Simulation summary

## geikielite (MgTiO3) (R-3)
rev-vdW-DF2 results
calculated Eg: 3.56 eV
measured: band gap = 3.7 eV (geikielite)

## zinc telluride (ZnTe) (Cmcm)
MS2 results
density of electronic states g(E) within roughly 0.4 eV on either side of the Fermi level: 0.273 states/eV per atom

## WReSe4 (P-6m2)
PBE+D3(BJ) results
average volume per atom: 19.6 A^3/atom

## InAlNSb (P3m1)
PET-OMat-S (machine-learned potential) results
average volume per atom: 22.2 A^3/atom

## Y3Sc2InN6 (P3m1)
PBEsol results
directionally averaged hole effective mass (harmonic mean): 0.560 m0

## TmLi2In (Fm-3m)
r²SCAN+rVV10 results
E_f: -0.28 eV/atom

## W2SSeTe2 (P3m1)
LDA results
average volume per atom: 20.8 A^3/atom

## K2AgMnF6 (Fm-3m)
PBE+U results
E_f: -2.62 eV/atom

## Hf3Cu (Pm-3m)
r2SCAN results
density of electronic states g(E) within roughly 0.2 eV on either side of the Fermi level: 1.332 states/eV per atom
mean carrier speed at the Fermi energy: 2.325 10⁵ m/s

## germanium(II) selenide (GeSe), isolated sheet, +0.8% uniaxial strain along a shortest lattice vector
PBEsol results
electron band mass: 0.21 m0

## ordered Cd0.5Zn0.5SnO3 (R3), -1.5% uniaxial strain along [11-20], other dimensions held
r2SCAN results
remark: doubtful
elastic strain energy: 2.774 meV/atom

## sodium iron trifluoride (NaFeF3) (Cmcm), spins ferromagnetic
PBEsol results
magnetization M: 0.80 Bohr magnetons per atom

## ordered In0.25Al0.5Ga0.25As0.75Sb0.25 (P1)
PBEsol results
directionally averaged hole effective mass (harmonic mean): 0.104 m0

## Fe7Pt4Ni3 (Pm)
PBE results
density of electronic states g(E) within roughly 0.4 eV on either side of the Fermi level: 0.693 states/eV per atom
spin polarisation in the vicinity of the Fermi level: -41.14 %
largest on-site spin moment: 2.806 Bohr magnetons

## Cs2SnPbBr3Cl3 (Pmmm)
r2SCAN results
directionally averaged hole effective mass (harmonic mean): 0.120 m0

## CaZnPI (R3m)
PET-MAD-S 1.6 (machine-learned potential) results
average volume per atom: 26.6 A^3/atom

## SbNbSe4, sheet
PBE results
density of electronic states g(E) within roughly 0.2 eV on either side of the Fermi level: 0.220 states/eV per atom

## WSSe (P-6m2), +0.8% biaxial strain in the (0001) plane
PBE+D3(BJ) results
elastic strain energy: 1.788 meV/atom
⟨σ∥⟩ (tension positive): 2.083 GPa

## In2PN (R3m)
PBE results
total DOS at the Fermi energy: 0.141 states/eV per atom

## platinum monogermanide (PtGe) (P213)
LDA results
average volume per atom: 15.7 A^3/atom
measured: PtGe (Pnma): volume = 16.14 Å³/atom (diffraction)

## Sr4Fe4O11 (Cmmm)
PBEsol results
average volume per atom: 11.6 A^3/atom
measured: volume = 12.17 Å³/atom (diffraction)

## PbGeC2 (P-4m2), +2% uniaxial strain along [110], other dimensions held
r2SCAN results
elastic strain energy: 4.000 meV/atom
σ (uniaxial, tension positive): 4.410 GPa

## Mg5Sn2O7 (C2/m), on the lattice of Mg5Zn2O7
r2SCAN results
electron band mass: 0.52 m0

## MgZn5O6 (P3m1)
PBE results
directionally averaged hole effective mass (harmonic mean): 0.591 m0